Computed values

YN (Fm-3m), on the lattice of ScN
functional: PBE
K$_0$: 397 GPa

3C-SiC (F-43m), +3% biaxial strain in the (111) plane
functional: PBEsol
static dielectric constant ε$_0$: 10.7
measured: unstrained SiC (3C, F-43m): static permittivity = 10

BiSb$_3$Se$_2$Te$_4$ (Imm2, orthorhombic), P = 1 GPa
functional: PBEsol
cell volume per atom: 28.7 Å3/atom

NiPdFeMn (P3m1, trigonal)
functional: PBEsol
enthalpy of formation: 0.07 eV per atom

wurtzite AlAs (P63mc)
functional: PBEsol
G$_{Hill}$: 38.20 GPa
polycrystalline Young's modulus (Hill): 97.44 GPa
elastic stiffness constant C$_{11}$: 128.6 GPa
elastic stiffness constant C$_{12}$: 50.40 GPa
elastic stiffness constant C$_{13}$: 36.34 GPa
measured: AlAs (F-43m): shear modulus = 44 GPa, Young's modulus = 116 GPa

Ge2Sb2STe4 (Cm)
functional: r2SCAN
remark: doubtful: the gap is so narrow that the bands may be inverted
electron band mass: 0.10 m0

δ-SnAu (P6$_3$/mmc, hexagonal), -2% axial strain in the [1-100] direction
functional: PBE
DOS near E$_F$ (about ±0.2 eV): 0.341 states/eV per atom
mean Fermi velocity ⟨v$_F$⟩: 11.14 10⁵ m/s
E$_{strain}$: 0.423 meV per atom
stress along the uniaxial loading direction (positive for tension): -0.450 GPa

FeCo (R-3m, rhombohedral), +0.75% axial strain in the [0001] direction
functional: MEAM (force field)
E$_{strain}$: 4.040 meV per atom
stress along the uniaxial loading direction (positive for tension): 9.557 GPa

Cu$_2$CsCl$_3$ (Cmcm, orthorhombic), +4.5% biaxial strain parallel to (001)
functional: SevenNet-l3i5 (machine-learned potential)
cell volume per atom: 29.0 Å3/atom
measured: unstrained Cu2CsCl3 (Cmcm): volume = 26.35 Å³/atom (diffraction)

TiSrO$_3$ (Amm2, orthorhombic), -3% axial strain in the [001] direction
functional: LDA
remark: doubtful
E$_{strain}$: 10.90 meV per atom
stress along the uniaxial loading direction (positive for tension): -10.12 GPa

PbLi$_8$O$_6$ (R-3, rhombohedral), -3% biaxial strain parallel to (11-20)
functional: PBEsol
E$_{strain}$: 9.808 meV per atom
mean in-plane stress σ$_∥$ (positive = tensile): -5.405 GPa

ordered Si$_{0.5}$Sn$_{0.5}$ (P6$_3$mc, hexagonal)
functional: r2SCAN
remark: doubtful: it includes the strain energy of another functional's geometry
enthalpy of formation: 0.17 eV per atom

HfCl3 (P63/mcm), at 1.5 GPa
functional: r²SCAN+D3(BJ)
unit-cell parameter a: 6.117 Å
unit cell dimension c: 5.860 Å
mass density: 4.982 g/cm^3
mean nearest-neighbor separation: 2.501 Å
smallest first-neighbour distance of chlorine: 2.501 Å
longest Cl bond length in the first coordination shell: 2.501 Å

InCoNi (P6$_3$/mmc, hexagonal)
functional: r2SCAN
DOS near E$_F$ (about ±0.2 eV): 1.068 states/eV per atom
spin polarization around the Fermi energy: -60.93 %
maximum site-projected spin moment: 1.532 μ_B

NiFe (P-6m2)
functional: PBEsol
mass density: 8.836 g/cm^3
mean nearest-neighbor separation: 2.475 Å
unit-cell parameter a: 2.475 Å
unit cell dimension c: 4.058 Å
average distance from the Ni site to its 12 nearest neighbors: 2.478 Å
measured: NiFe (tetrataenite, P4/mmm): density = 8.28 g/cm³

ordered Ge$_{0.5}$Si$_{2.5}$N$_4$ (Pm, monoclinic), +0.75% biaxial strain parallel to (001)
functional: GFN1-xTB (tight binding)
cell volume per atom: 11.7 Å3/atom